Calculated properties

compound & space group & theory & average volume per atom [Å^3/atom] & experiment \\
\hline
KBaNb2Se6 & Cm, No. 8 & r2SCAN+rVV10 & 26.6 & - \\
BiF3 & Pnma & r2SCAN+rVV10 & 13.2 & BiF3 (Fm-3m): volume = 12.09 Å³/atom (295 K, diffraction) \\
YMgNi2Ga2 & P6/mmm, No. 191 & r²SCAN & 16.4 & - \\
La2CuMnO6 & I4/m & r²SCAN & 11.6 & - \\